At the r2SCAN+U level, Cr4WF12 in I4/mmm, No. 139 shows a mean Bader charge (Cr) of 1.63 e, a mean Bader charge (W) of 2.72 e and a mean Bader charge (F) of -0.77 e.

At the r2SCAN+rVV10 level, AuPbSb in P63mc shows an interband ε2 (0.5 eV) of 30, an interband ε2 (0.75 eV) of 20, an interband ε2 (1 eV) of 19, an interband ε2 (1.25 eV) of 59, an interband ε2 (1.5 eV) of 60 and an interband ε2 (2 eV) of 31.

According to r2SCAN+U, Ba3FeSbO7 in I4mm, No. 107 has a gap slope with pressure of -24.4 meV/GPa, a calculated gap slope with log volume of 2.36 eV, a calculated least direct gap slope with log volume of -1.19 eV, a log moment slope with log volume of 0.06 and a hydrostatic bulk modulus of 96.7 GPa.

In the lab, Pr3Si2O7Cl3 (P21) shows a volume of 15.72 Å³/atom (diffraction). At the r2SCAN level, Pr3Si2O7Cl3 in P2_1, No. 4 shows a volume of 16.1 Å³/atom.

At the r2SCAN level, Ca2ZnAl in P4/mmm, No. 123 shows a width of hyperbolic range of 0.00 eV and a mean interband ε2 from 800 to 2500 nm of 23.

At the r2SCAN level, Ir2AgGa2 in P4/mbm shows a reflectance (450 nm) of 43 %, a reflectance (550 nm) of 52 %, a reflectance (633 nm) of 52 % and a reflectance (650 nm) of 53 %.

According to r2SCAN+rVV10, BaAg2BiSb in P4/nmm, No. 129 has an interband ε2 (0.5 eV) of 19, an interband ε2 (0.75 eV) of 21, an interband ε2 (1 eV) of 11, an interband ε2 (1.25 eV) of 7.0, an interband ε2 (1.5 eV) of 5.4 and an interband ε2 (2 eV) of 11.

At the r2SCAN level, Sr2Zn5Ge in Cmcm, No. 63 shows a magnetisation of 0.026 T and a spin polarisation at Fermi level of 0.0 %.